First-principles data

- ThAl4C4 [P4/n]: r2SCAN bulk modulus B_0 159 GPa
- LiBaP [P63/mmc], (10-11) surface, slab: large: the study of adsorption in HSE06+D4 (starting from r2SCAN's structures) ΔE_ads(CO) at the HSE06-D4 level -1.01 eV
- ScNi2BiO6 [R3]: HSE06 maximum local magnetic moment 1.72 μB, magnetisation μ_0M 0.00 T, min(E_non-FM) − E_FM -1 meV per magnetic atom
- Ba4O(O2)3 [I4/mmm]: r2SCAN magnetic moment 0.0 μ_B/atom
- Pd5YTe [P4/mmm]: r2SCAN magnetic moment 0.0 μ_B/atom
- wurtzite-derived Zn2SbN3 [Cmc21], (010) facet: r2SCAN+rVV10 ionization potential 5.0 eV
- InZn2CdPt4Ba4 [P222]: PBEsol shear modulus 13 GPa, tensile modulus 37 GPa
- ordered K0.25Na0.75BeSb [P-3m1]: r2SCAN formation enthalpy -0.3 eV per atom
- Ag2KSbS4 [I-42m], (301) facet: r2SCAN+rVV10 (remark: perhaps lowered by a distortion) surface energy per unit area 0.4 J/m2
- FeYGe2 [P21/m], NSP calculation: r2SCAN formation enthalpy -0.4 eV per atom
- K2N2O5 [P21/m], (101) facet: r2SCAN surface energy per unit area 0.2 J/m2
- RhBO3 [P21/m]: r2SCAN magnetic moment 0.0 μ_B/atom
- V8Hf3KO24 [P1]: HSE06 maximum local magnetic moment 0.72 μB, magnetisation μ_0M 0.11 T
- SrPdSe [Cmcm]: r2SCAN cell volume per atom 25 A^3/atom
- AsO2 [Pna21]: r2SCAN+rVV10 density 5.67 g/cm^3, E_hull (compound itself excluded from the hull) 69 meV per atom, cohesive energy E_c 4.13 eV per atom
- ordered Sr0.5Ca0.5Zr0.5Ti0.5N2 [P4mm], (101) facet: r2SCAN surface energy per unit area 1.2 J/m2
- HfAlKSiN4 [P21/m]: a learned potential, on slabs that it relaxed and DFT didn't ⟨γ⟩_Wulff (MLIP-relaxed slabs, not DFT-relaxed) 1.10 J/m2, percentage area of the dominant form in the equilibrium habit, from slabs optimised with a machine-learned interatomic potential and not DFT 34 %, flatness of the equilibrium crystal shape from slabs relaxed with a machine-learning potential rather than DFT 1.5, elongation of the equilibrium crystal shape from slabs relaxed with a machine-learned potential rather than DFT 1.12, ECS sphericity from MLFF-relaxed slabs without DFT relaxation 0.84
- TaSeO3F3 [P3], (0001) facet: r2SCAN+rVV10 (remark: may be polar) surface energy per unit area 0.7 J/m2
- Co3Cu6Ag2Au2Al6 [I4/mmm]: r2SCAN shear modulus 62 GPa, tensile modulus 163 GPa
- Zn2MgRb2Si2H10 [C2/m], (110) facet: r2SCAN (remark: perhaps lowered by a distortion) surface energy per unit area 0.4 J/m2
- Cs12O3Te2 [R-3m], scheme: MBD-FI, parts: layers: HSE06+TS (on r2SCAN+rVV10's structures) (remark: unreliable with an alkali metal) exfoliation energy from HSE06 with the Tkatchenko–Scheffler correction 53.5 meV/Å²
- Nb4HfO8 [P63/mmc]: HSE06 calculated minimum vertical gap between the valence and conduction bands 1.93 eV
- AlCdMgLiTe4 [I-4], (103) facet: r2SCAN+rVV10 surface energy per unit area 0.5 J/m2
- Mg2SeS [P-6m2]: evGW0 from r2SCAN evGW0 direct band gap 4.64 eV
- GaScSiO5 [Pnma]: r2SCAN formation enthalpy -3.0 eV per atom
- Li3Ga3SiTe4S4 [P-4]: r2SCAN cell volume per atom 25 A^3/atom
- Zr3Ge4SbTe [Amm2]: r2SCAN formation enthalpy -0.7 eV per atom
- Al9Mn3Zr2 [Cmcm]: r2SCAN density 4.41 g/cm^3, E_hull (compound itself excluded from the hull) 90 meV per atom, cohesive energy E_c 4.17 eV per atom, DOS(E_F) 0.46 per eV per atom
- Bi3Al3Mo2Se13 [P312], no spin: HSE06+D3 formation enthalpy -0.6 eV per atom
- Pa3Si [Pm-3m]: PBEsol calculated band gap E_g 0.0 eV
- Bi2SrO6 [P-31m]: r2SCAN cell volume per atom 16 A^3/atom [experiment: volume 15.77 Å³/atom (diffraction)]
- Al18Zn2Hf3Mg [Pmm2]: r2SCAN cell volume per atom 16 A^3/atom